r2SCAN+SOC gives an Ag atom occupying an Au lattice site (next to 6 Au and 4 Pt) in Au8CaPt4 (C2/m, #12) (1 in 16) a density of states within about 0.4 eV of the Fermi level of 0.453 states/eV per atom.

PBEsol gives a neutral C interstitial defect in MoN (Pm-3m, #221) (24-atom cell) a density of states within about 0.4 eV of the Fermi level of 0.331 states/eV per atom.

HSE06 predicts that SbTe5 (P2/m, #10) has a density of states within about 0.4 eV of the Fermi level of 0.360 states/eV per atom.

HSE06 predicts that NiO4Ta(110) (I4_1md, #109) (4.6 Å film) has a magnetic moment of 0.2 μB/atom.

WC gives a (001) film of InSn2 (about 7 Å thick, with Si for the outermost Sn) (remark: doubtful) a density of states within about 0.2 eV of the Fermi level of 0.422 states/eV per atom.

r2SCAN predicts that a neutral Si-on-Bi antisite in a sheet of SiBiTe3 (30-atom cell) has a height between the outermost atoms of 3.998 Å, a mean outward shift of the defect site's first shell of neighbours of -0.260 Å and a largest shift of a host atom of 0.261 Å.

r2SCAN+rVV10 gives a neutral Mg-on-Ru antisite in Mg2RuSn (P63/mmc) (32-atom cell, from the pure elements) a formation energy of 0.7 eV.

rev-vdW-DF2 predicts that a Ga atom occupying a Zn lattice site in HfZn4Zr (F-43m, #216) (1 in 16) has a density of states within about 0.4 eV of the Fermi level of 0.921 states/eV per atom.

PBEsol gives Y4Ga2O (P21/m) a volume of 24 Å³/atom.

r2SCAN predicts that CoNi2Zn(110) (P4/mmm, #123) (7.1 Å film) has a magnetic moment of 0.7 μB/atom.

PBEsol predicts that La2Pd2Te (P4/mbm, #127) has a formation energy of -1.0 eV/atom.

r2SCAN+D4 predicts that Ca2Cl2S (R-3m, #166) has a volume of 26 Å³/atom.

HSE06 gives BaNi3Zn2 (P6/mmm, #191) a bulk modulus of 85 GPa.

PET-OMat-S (machine-learned potential) predicts that Co6Ir6MoNb3 (Imm2, #44) has a bulk modulus of 255 GPa.

SevenNet-0 (machine-learned potential) gives a P atom occupying a Te lattice site in TeTi (Pnma, #62) (1 in 16) a substitution energy of -0.8 eV.

PBEsol gives C2Hf2NTa (P3m1, #156) (remark: without LO-TO splitting) a highest zone-center phonon of 634 cm-1.

r2SCAN predicts that a neutral Se vacancy in Pb4S2SeTe (P-1) (32-atom cell, from the pure elements) has a formation energy of 2.5 eV.

r2SCAN gives Al8Pt3Ru5 (Pm-3m, #221) a formation energy of -1.0 eV/atom.

LDA predicts that Ba2Ga2Pd(010) (C2/m, #12) (8.6 Å film) (remark: doubtful: it includes the strain energy of another functional's geometry) has a surface energy of 0.9 J/m2.

TASK predicts that W substituting for Al in Nb2AlC MAX phase (P63/mmc) (1 in 8) has a density of states within about 0.4 eV of the Fermi level of 0.370 states/eV per atom.

rev-vdW-DF2 predicts that a free-standing 2D crystal of InSe3Y (R3m, #160) (1 layer) (remark: doubtful) has an ionization potential of 5.1 eV.

optB88-vdW predicts that a neutral Pt monovacancy (4-fold site) in Ge2Pt2Y (P4/nmm, #129) (30-atom cell) has a density of states within about 0.4 eV of the Fermi level of 0.478 states/eV per atom.

v2-sregTM predicts that a Cu atom occupying a Fe lattice site (site 3 of 3) in Fe5Mn3 (R-3m, #166) (20% Cu) (remark: doubtful) has a density of states within about 0.4 eV of the Fermi level of 1.130 states/eV per atom, a spin polarisation near the Fermi level of -4.12 %, a net spin moment of the cell of 6.934 μB and a largest spin moment on one atom of 2.126 μB.

EAM (force field) gives Ag3Al2Au3 (P-62m, #189) an elastic constant C44 of 24.82 GPa, a Poisson's ratio (Hill average) of 0.432, a longitudinal speed of sound in a polycrystal of 3.180 km/s, a transverse speed of sound in a polycrystal of 1.101 km/s and an elastic Debye temperature of 143.7 K.

BEEF-vdW gives MgZrGa6 (P4/mmm) a density of states within about 0.4 eV of the Fermi level of 0.373 states/eV per atom.

r2SCAN gives C6Ti5Zr(010) (C2/m, #12) (9.3 Å film) a density of states within about 0.2 eV of the Fermi level of 0.304 states/eV per atom.

HSEsol gives Co3FePd2(10-10) (P-3m1, #164) (9.0 Å film) (remark: doubtful: it includes the strain energy of another functional's geometry) a surface energy of 1.8 J/m2.

PBEsol gives CrFeO6Sr4 (C2/m, #12) (remark: not the ground state) a largest spin moment on one atom of 2.953 μB.

PBEsol+D3 predicts that Al2GaP3(10-10) (P31m, #157) (17.3 Å film) (remark: doubtful: it includes the strain energy of another functional's geometry) has a surface energy of 1.0 J/m2.

PBEsol gives Au2V (Cmcm, #63) (remark: doubtful) a lattice constant a of 8.514 Å. When it is measured, a = 8.482, b = 4.81, c = 4.684 Å (diffraction, on the paper's own axes).

PBEsol gives a Gd atom occupying a La lattice site in La2O7Zr2 (Fd-3m, #227) (1 in 8) a net spin moment of the cell of 7 μB and a largest spin moment on one atom of 6.766 μB.

r2SCAN predicts that a neutral Sn-on-As antisite defect in AsBa2GaSn (P-1, #2) (30-atom cell, from the pure elements) has a formation energy of 2.2 eV.